DFT results

TiSnO4 (space group P-421m) (temperature: 900, bands: hse06, carriers: holes, doping: 19) was studied in AMSET without the carriers' screening of phonons (r²SCAN's bands fitted to HSE06's, with spin-orbit coupling), where its p-type Seebeck coefficient S (10¹⁹ cm⁻³, 900 K, AMSET) equals 464 μV K⁻¹, its AMSET power factor S²σ at optimal hole doping at 900 K equals 1.8 μW/(cm K²), its AMSET best-axis power factor S²σ at optimal hole doping at 900 K equals 2.4 μW/(cm K²), its AMSET p-type PF_best/PF_worst at 900 K and the optimal doping for the best axis equals 4.0 and its maximum p-type thermoelectric figure of merit at 900 K (assumed κL) equals 0.14. Pd2MnAs (space group Fm-3m) was studied in r²SCAN, where its absorption length at 30.4 nm (TDDFT) equals 13.9 nm, its absorption length at 58.4 nm (TDDFT) equals 8.8 nm, its TDDFT reflectance at 30.4 nm equals 0.99 % and its TDDFT reflectance at 58.4 nm equals 9.4 %. Within r²SCAN, CsLaZnTe3 (space group Cmcm) is found to have a heat of formation of -1.38 eV/atom. Within HSE, In3Ru (space group P42/mnm) is found to have a theoretical electronic band gap of 0.54 eV. Ag2Ba2Se3 (space group C2/m) (wavelength: 850, thickness: 1500, diameter: 30, bias: 3, gap: HSE06, bands: hse06) was studied in a photodiode's simulation (drift-diffusion, with HSE06's gap and carriers and r²SCAN+rVV10's spectrum), where its QE (λ = 850 nm) equals 0.00 % and its bandwidth × quantum efficiency equals 0.00 GHz. CoSr2TeO6 (space group R-3) was studied in r²SCAN+U, where its mass density equals 6.02 g/cm3 and its decomposition energy ΔEd (compound minus competing phases) equals -42 meV/atom. Within r²SCAN+U, at 300 K with vibrations, Ti2CaO4 (space group Cmcm) is found to have a r2SCAN+U volume at room temperature including vibrational effects of 11.19 Å^3/atom. When it is measured, the volume is 10.87 Å³/atom (diffraction). Within r²SCAN0, of the electrons alone, at long wavelengths, MgBaO2 (space group P3121) is found to have a birefringence of 0.016 and a refr. index of 1.768.